## orthorhombic intermetallic Li$_{5}$Ag$_{3}$ in Cmmm
r²SCAN results
atomic volume: 16.0 A^3/atom

## rhombohedral YRbO$_{2}$ (yttrium rubidium oxide) in R-3m
r²SCAN results
atomic volume: 19.6 A^3/atom

## LiLaSe2 in P-3m1
GGA-PBEsol results
atomic volume: 25.5 A^3/atom

## monoclinic La$_{6}$As$_{3}$PSe$_{2}$ in C2
GGA-PBEsol results
atomic volume: 27.8 A^3/atom

## monoclinic VNbMgO$_{2}$F$_{8}$ in Cm, uniaxially strained by +2.4% along [100]
rVV10 results
atomic volume: 15.2 A^3/atom

## cubic RbKNaP (rubidium potassium sodium phosphide) in F-43m
HSE06 results
atomic volume: 28.5 A^3/atom

## tetragonal intermetallic MgAuPd$_{2}$ in P4/mmm
GGA-PBEsol results
atomic volume: 15.5 A^3/atom

## Ti5Re3 in P4/mmm
r²SCAN results
atomic volume: 15.7 A^3/atom

## δ-InNi in Pm-3m
GAM results
atomic volume: 16.0 A^3/atom

## monoclinic Sr$_{2}$CdI$_{6}$ (strontium cadmium iodide) in C2/m
vdW-DF3-opt1 results
atomic volume: 41.1 A^3/atom

## rhombohedral HfZrMoN$_{2}$ (hafnium zirconium molybdenum nitride) in R3m
LDA results
atomic volume: 12.6 A^3/atom

## orthorhombic LaAg$_{2}$Si$_{2}$ (lanthanum silver silicide) in Fmmm
HSE06 results
atomic volume: 19.8 A^3/atom
expt.: LaAg2Si2 (I4/mmm): volume 19.63 Å³/atom (diffraction)

## trigonal Zn$_{2}$HgSSe$_{2}$ in P3m1
PBEsol+D3 results
atomic volume: 23.2 A^3/atom

## Hf2NbGe in P4/mmm
LDA results
atomic volume: 17.9 A^3/atom

## triclinic ICl$_{3}$ in P-1, at 6 GPa
r2SCAN+D4 results
atomic volume: 23.8 A^3/atom
expt.: ICl3 (P-1) at ambient pressure: volume 29.24 Å³/atom (123 K, diffraction)

## monoclinic Sc$_{2}$Ti$_{2}$O$_{7}$ (scandium titanium oxide) in C2/m
PET-OMAD-S (machine-learned potential) results
atomic volume: 13.0 A^3/atom

## tetragonal Sr$_{2}$SiO$_{4}$ in I4/mmm
HSE06 results
atomic volume: 11.9 A^3/atom

## CaGaAlS4 in P4/nbm
r2SCAN+rVV10+SOC results
atomic volume: 21.7 A^3/atom

## rhombohedral Cd$_{3}$Mg$_{2}$Se$_{3}$Te$_{2}$ in R3m
HSE06 results
atomic volume: 30.5 A^3/atom

## rhombohedral Sn$_{3}$SeS$_{5}$ in R3, uniaxially strained by -0.75% along [11-20]
HSE06+D3(BJ) results
atomic volume: 22.2 A^3/atom

## CrC in Fm-3m, -0.8% biaxial strain in the (110) plane
HSE06 results
atomic volume: 8.8 A^3/atom

## rhombohedral ordered Sn$_{0.1875}$Si$_{0.3125}$Ge$_{0.5}$ in R3m
PET-OMAD-S (machine-learned potential) results
atomic volume: 23.8 A^3/atom

## Zn3Hg3Se5Te in P3m1
AM05 results
atomic volume: 26.8 A^3/atom

## WAlB in Cmcm
r²SCAN results
atomic volume: 11.5 A^3/atom

## tetragonal intermetallic Sc$_{2}$ZrAg$_{3}$ in P4/mmm
MACE-MPA-0 (machine-learned potential) results
atomic volume: 20.5 A^3/atom

## NiCu3Ag2 in P-3m1
HSE06 results
atomic volume: 13.8 A^3/atom

## cubic intermetallic ScWV$_{4}$ in F-43m
GGA-PBEsol results
atomic volume: 14.7 A^3/atom

## cubic ordered Ga$_{0.75}$Al$_{0.25}$N in P-43m, uniaxially strained by +0.8% along [001]
MACE-MPA-0 (machine-learned potential) results
atomic volume: 11.4 A^3/atom

## hexagonal intermetallic Zn$_{3}$Cu in P6$_{3}$/mmc
HSEsol+SOC results
atomic volume: 13.1 A^3/atom

## tetragonal TaP (tantalum phosphide) in I4$_{1}$md, uniaxially strained by -0.8% along [110]
B1WC results
atomic volume: 15.3 A^3/atom

## cubic Ag in Fm-3m
r2SCAN+D4 results
atomic volume: 17.1 A^3/atom
expt.: volume 16.87 Å³/atom (diffraction)

## CrFePt2 in I-4m2
HSE06 results
atomic volume: 14.6 A^3/atom